Calculated properties

According to r²SCAN, Pd2GaSn3 (R-3m) has a compression modulus of 93 GPa. According to r²SCAN, RuIr3 (P6_3/mmc) has a compression modulus of 369 GPa. In experiments on Ir0.75Ru0.25 (alloy, Fm-3m), the bulk modulus is 332 GPa (X-ray diffraction in a diamond anvil cell). At the HSE06 level, Cs3AsSe3 (P213) shows a calculated minimum direct band gap of 2.89 eV and a calculated band gap with SOC of 2.83 eV. According to r²SCAN, the Mg2ZnBeSe4 (1 0 3) surface (I-4) has a specific surface energy of 0.59 J/m2. At the r²SCAN level, Ca4Al6O12S (I-43m) shows a compression modulus of 95 GPa. At the r²SCAN level, Zr7Co4ZnAs8 (P3m1) shows a net magnetization of 0.00 μ_B/atom. According to HSE06, TmLuO2(O2) (P2_1/m) (remark: 4f levels left out) has a calculated E_gap of 5.93 eV. At the HSE06 level, AcFeO3 (Pm-3m) shows a calculated E_gap of 3.69 eV. According to HSE06, Tl8HfTi3O20 (Pm) has a calculated E_gap of 1.80 eV. At the r²SCAN level, an isolated Te solute atom in Mo shows a solution energy of Te on the Mo site of 1.39 eV, a ΔH_sol(Te on Mo site) at saturation of 1.92 eV, a relaxation volume of Te on the Mo site of 3.6 Å^3 and a binding energy between a vacancy and substitutional tellurium on the molybdenum site of 0.85 eV. According to r²SCAN, LiYF4 (I41/a) has a self-trapping energy of the hole polaron of 1.79 eV, a hole polaron level above the VBM of 4.25 eV and a hole polaron hopping barrier of 0.00 eV. According to r²SCAN, the TiW2Au (0 0 1) surface (P4/nmm) has a specific surface energy of 1.59 J/m2.